r2SCAN gives Pa [Fm-3m] a theoretical Eg of 0.0 eV. Measurements on Pa (I4/mmm) find a band gap of 0 eV (a metal, no gap).

GW (G₀W₀@r2SCAN) gives K2PtF6 [Fm-3m] a theoretical Eg of 7.2 eV.

HSE06 gives HgAsO3 [P-31m] a theoretical Eg of 2.6 eV.

r2SCAN gives Fe2AlB2 [Cmmm] a theoretical Eg of 0.0 eV. Experiment gives Fe2AlB2 (Cmmm) a band gap of 0 eV (metallic, no gap).

PBEsol predicts that KNaMoO4 [Fdd2] has a theoretical Eg of 4.3 eV.

HSE06 predicts that Pr3ZnPO4 [R-3m] (remark: 4f levels left out) has a theoretical Eg of 2.4 eV.

r2SCAN predicts that KLaO2 [R-3m] has a theoretical Eg of 4.2 eV.

HSE06 predicts that Bi2O2S [Pnnm] has a theoretical Eg of 1.6 eV.